| Crystal | Space group | Case | Method | Result | observed |
|---|---|---|---|---|---|
| CuAl2-type Cr2B | - | - | optB88-vdW | energy of formation -0.34 eV/atom | - |
| monoclinic Al4N3Sb | Cm | - | r2SCAN meta-GGA | volume 14.8 Å³/atom | - |
| tetragonal SrNiGaGe2 | I4mm | - | r2SCAN meta-GGA | phonon-limited resistivity at 300 K 18.5 μΩ cm | - |
| tetragonal Pt2Ge | I4/mmm | - | r2SCAN meta-GGA | resistivity from phonons at 300 K (in the basal plane) 6.980 μΩ cm; resistivity from phonons at 300 K (along c) 4.534 μΩ cm; electron-phonon coupling constant λ 0.275; electrons' mean free path at 300 K 23.73 nm | - |
| trigonal SrPbF6 | P312 | - | PET-MAD-S 1.6 (machine-learned potential) | volume 18.5 Å³/atom | SrPbF6 (P42/mmc): volume = 15.20 Å³/atom (diffraction) |
| tetragonal Ti4CuGa | I422 | - | PET-OMat-S (machine-learned potential) | lowest optical phonon at the zone centre (negative if imaginary) 99.84 cm⁻¹ | - |
| monoclinic CrCuTe4 | P2/m | +3% biaxial strain in the (100) plane | MS0 | net moment 0.49 μB/atom | - |
| hexagonal Cd2MnSe3 | P6_3mc | on the lattice of Cd2MnS3 | SOGGA | density of states within about 0.4 eV of the Fermi level 0.188 states/eV per atom; spin polarisation near the Fermi level -49.85 %; largest spin moment on one atom 4.087 μB | - |
| rhombohedral YCd2SbO6 | R3 | on the lattice of YCd2AsO6 | DFT (PBEsol) | computed band gap 2.30 eV | - |
| monoclinic InAlB2N4 | Pm | - | DFT (PBEsol) | bulk modulus 237 GPa | - |
| orthorhombic Mg2Hg2S3Te | Cmmm | - | PET-OMat-S (machine-learned potential) | volume 22.1 Å³/atom | - |
| trigonal WTiSi3C5 | P3m1 | -1.6% uniaxial strain along [11-20] | r2SCAN meta-GGA | lattice constant a 3.132 Å; lattice constant c 13.49 Å; density 5.512 g/cm³ | - |